Calculations on Ba2LaSi2O2N2F5 [I-4] with r2SCAN yield a cell volume per atom of 14.8 Å³/atom. Calculations on orthorhombic BaSc$_{2}$Te$_{4}$ [Cmcm, #63] with r2SCAN yield a cell volume per atom of 32.5 Å³/atom. Calculations on monoclinic TaOBr$_{3}$ [C2/m, #12] with r2SCAN+rVV10 yield a cell volume per atom of 25.8 Å³/atom. With r2SCAN+rVV10, we obtain for trigonal BaLa$_{2}$SbTe$_{2}$ [P$\bar{3}$m1, #164] a cell volume per atom of 36.8 Å³/atom. With r2SCAN+rVV10, we obtain for orthorhombic In$_{2}$SiO$_{5}$ [Pnnm, #58] a cell volume per atom of 14.2 Å³/atom. With r2SCAN, we obtain for monoclinic Co$_{4}$Pt$_{4}$Cu [C2/m, #12] a cell volume per atom of 13.2 Å³/atom. With r2SCAN, we obtain for orthorhombic MnPtCd [Imm2, #44] a cell volume per atom of 16.6 Å³/atom. With r2SCAN, we obtain for AlBiNaReRu$_{2}$Ti$_{3}$ [I$\bar{4}$m2] a cell volume per atom of 18.2 Å³/atom. With r2SCAN+U, we obtain for tetragonal Y$_{2}$MnV$_{2}$Si$_{3}$O$_{12}$ [I4$_{1}$/acd, #142] a cell volume per atom of 11.0 Å³/atom. Calculations on MgSc2SnN4 [I4/mmm] with r2SCAN yield a cell volume per atom of 11.3 Å³/atom. Calculations on triclinic Sr$_{2}$ZrSnSi$_{2}$O$_{10}$ [P$\bar{1}$, #2] with r2SCAN yield a cell volume per atom of 13.2 Å³/atom. With HSE06, we obtain for Ba2Be2O3Te [R32] a cell volume per atom of 21.2 Å³/atom. Calculations on cubic OsTeS [P2$_{1}$3, #198] with r2SCAN+rVV10 yield a cell volume per atom of 18.4 Å³/atom. Calculations on monoclinic KNa$_{3}$Ga$_{4}$Te$_{8}$ [P2, #3] with r2SCAN+rVV10 yield a cell volume per atom of 32.3 Å³/atom. With r2SCAN+rVV10, we obtain for monoclinic Ag$_{2}$CdSiTe$_{2}$Se$_{2}$ [C2, #5] a cell volume per atom of 27.9 Å³/atom. With r2SCAN, we obtain for Li3Ni2 [R-3m] a cell volume per atom of 12.4 Å³/atom. With r2SCAN+rVV10, we obtain for La2Bi [I4/mmm] a cell volume per atom of 33.9 Å³/atom. With r2SCAN, we obtain for Ba4Pd [Cmcm] a cell volume per atom of 52.5 Å³/atom. With PBEsol, we obtain for Cs2La4Th2Ge5Se7 [P1] a cell volume per atom of 31.1 Å³/atom. Calculations on CsIn2SbSe2 [P-4m2] with r2SCAN+rVV10 yield a cell volume per atom of 33.7 Å³/atom. Calculations on rhombohedral Cs$_{4}$Rb$_{6}$K$_{4}$Si$_{4}$Te$_{3}$F$_{24}$ [R$\bar{3}$m, #166] with r2SCAN yield a cell volume per atom of 23.7 Å³/atom. With r2SCAN, we obtain for Ni9SiTe2 [P4mm] a cell volume per atom of 14.2 Å³/atom. With r2SCAN, we obtain for cubic HfZrTi$_{6}$N$_{8}$ [Fm$\bar{3}$m, #225] a cell volume per atom of 10.2 Å³/atom. Calculations on monoclinic Bi$_{3}$Mn$_{2}$SbSeS$_{7}$ [Cm, #8] with r2SCAN+rVV10 yield a cell volume per atom of 23.6 Å³/atom. With r2SCAN, we obtain for orthorhombic Th$_{3}$As$_{5}$S [Pmmn, #59] a cell volume per atom of 24.0 Å³/atom. With r2SCAN, we obtain for hexagonal Cr$_{6}$C$_{5}$N [P$\bar{6}$2m, #189] a cell volume per atom of 8.1 Å³/atom. Calculations on two-layer pseudowollastonite (CaSiO$_{3}$) with SCAN yield a cell volume per atom of 13.1 Å³/atom. Measurements on it find a volume of 13.27 Å³/atom (diffraction). Calculations on orthorhombic YMnFeO$_{4}$ [Pnma, #62] with r2SCAN yield a cell volume per atom of 12.9 Å³/atom. With r2SCAN, we obtain for tetragonal SrZnSbF [P4/nmm, #129] a cell volume per atom of 21.9 Å³/atom. With r2SCAN+rVV10, we obtain for Cd2RuCl6 [C2/m, monoclinic] a cell volume per atom of 23.0 Å³/atom. Calculations on triclinic Mn$_{15}$Si$_{8}$O$_{32}$ [P1, #1] with r2SCAN+U yield a cell volume per atom of 11.6 Å³/atom. Calculations on cubic Lu$_{6}$Os$_{6}$Ga$_{16}$Si [Fm$\bar{3}$m, #225] with MS2 yield a cell volume per atom of 16.9 Å³/atom.